Calculated properties

1. Cs<sub>2</sub>Co<sub>2</sub>O<sub>3</sub>(O<sub>2</sub>) in No. 14: r2SCAN+U volume 18 Å³/atom
2. NiFeF<sub>5</sub> in No. 5: r2SCAN+U volume 12 Å³/atom
3. cubic strontium tin oxide in No. 221: DFT-r2SCAN volume 13 Å³/atom; vs measured: SrSnO3 (Pnma): volume 13.07 Å³/atom (diffraction)
4. PdO2 in Pbcn: DFT-PBE volume 11 Å³/atom